At the PET-OMAD-S (machine-learned potential) level, rhombohedral KBiSTe (R3m) shows a formation energy from the elements of -0.70 eV/atom.
According to PET-OMat-S (machine-learned potential), trigonal CdHgZn2Se4 (P3m1) (remark: without LO-TO splitting) has a top zone-centre optical mode of 212 cm^-1.
According to GGA-PBEsol, monoclinic KLiMgO2 (C2/m) has a volume per atom of 12.9 Å³ per atom.
At the rev-vdW-DF2 level, trigonal SnPbGe2 (P3m1) shows a bulk modulus B of 38 GPa.
According to GGA-PBEsol, Ni2AuCd (P4/mmm) has a bulk modulus B of 166 GPa.
At the r²SCAN level, orthorhombic CsNO3 (Pmmn) ((100) in-plane biaxial strain of +1%) shows a calculated band gap Eg of 3.72 eV.
At the SOGGA level, trigonal NbSnSSe3 (P3m1) (remark: doubtful: it includes the strain energy of another functional's geometry) shows a formation energy from the elements of -0.50 eV/atom.
According to GGA-PBEsol, D03 Fe3Ge (-2.4% uniaxial strain parallel to [111]) has a volume per atom of 11.0 Å³ per atom. In the lab, unstrained Fe3Ge (P63/mmc) shows a volume of 12.21 Å³/atom (diffraction).